{"formula": "Al2TiO5 (aluminum titanium oxide)", "sg": "P-1", "xc": "HSE06", "calculated minimum direct band gap [eV]": 4.82}
{"formula": "Lu2Mg2BeHfTi2O12", "sg": "I4_1/acd", "xc": "HSE06", "calculated minimum direct band gap [eV]": 4.37}
{"formula": "Bi2SnSe4 (bismuth tin selenide)", "sg": "R-3m", "xc": "HSE06+D3", "calculated minimum direct band gap [eV]": 0.52, "density ρ [g cm⁻³]": 7.50, "energy relative to competing phases [meV atom⁻¹]": 10}
{"formula": "KNaGa2Bi2Sb6", "sg": "Pmn2_1", "xc": "HSE06", "calculated minimum direct band gap [eV]": 0.70}
{"formula": "Rb2I3O8(IO3)", "sg": "P6_3", "xc": "HSEsol", "calculated minimum direct band gap [eV]": 4.28, "bandgap calculated with spin–orbit coupling (SOC) [eV]": 4.19, "density ρ [g cm⁻³]": 4.81, "energy relative to competing phases [meV atom⁻¹]": -10}
{"formula": "Rb6PdGe4Cl24", "sg": "Cm", "xc": "HSE06", "calculated minimum direct band gap [eV]": 2.71, "bandgap calculated with spin–orbit coupling (SOC) [eV]": 2.57}
{"formula": "NdDyBiO4Br", "sg": "P4mm", "xc": "HSE06", "remark": "4f levels left out", "calculated minimum direct band gap [eV]": 3.43}
{"formula": "Zn2BeO3 (zinc beryllium oxide)", "sg": "Cmc2_1", "xc": "HSE06+D3", "calculated minimum direct band gap [eV]": 4.03, "density ρ [g cm⁻³]": 5.38, "energy relative to competing phases [meV atom⁻¹]": 21}
{"formula": "δ-GaSe", "experiment": "GaSe (P63mc): band gap = 3.5 eV (film, 1 layer, 77 K, scanning tunnelling spectroscopy)", "xc": "HSE06", "calculated minimum direct band gap [eV]": 1.86}
{"formula": "CuZn4O5 (copper zinc oxide)", "sg": "I-4", "xc": "r2SCAN+U+rVV10", "calculated minimum direct band gap [eV]": 1.08}
{"formula": "CuScO3 (copper scandium oxide)", "sg": "Pnma", "xc": "r2SCAN+U+rVV10", "calculated minimum direct band gap [eV]": 1.40}
{"formula": "Tm3Au3Sb4 (thulium gold antimonide)", "sg": "I-43d", "xc": "HSE06", "remark": "4f levels left out", "calculated minimum direct band gap [eV]": 1.17, "bandgap calculated with spin–orbit coupling (SOC) [eV]": 0.89}
{"formula": "Cs2PbGe (cesium lead germanide)", "sg": "I-42d", "xc": "r2SCANh", "calculated minimum direct band gap [eV]": 1.31, "bandgap calculated with spin–orbit coupling (SOC) [eV]": 1.22, "density ρ [g cm⁻³]": 5.17, "energy relative to competing phases [meV atom⁻¹]": 18}
{"formula": "CaIn2O4 (calcium indium oxide)", "sg": "Fd-3m", "experiment": "CaIn2O4 (orthorhombic, Pnma): band gap = 3.88 eV (powder, diffuse reflectance)", "xc": "HSE06", "calculated minimum direct band gap [eV]": 3.56}
{"formula": "MoAsSe2", "sg": "P3", "xc": "HSE06", "calculated minimum direct band gap [eV]": 1.17}
{"formula": "Mg2AsN3", "sg": "Cmc2_1", "xc": "HSE06", "calculated minimum direct band gap [eV]": 4.22, "bandgap calculated with spin–orbit coupling (SOC) [eV]": 4.10}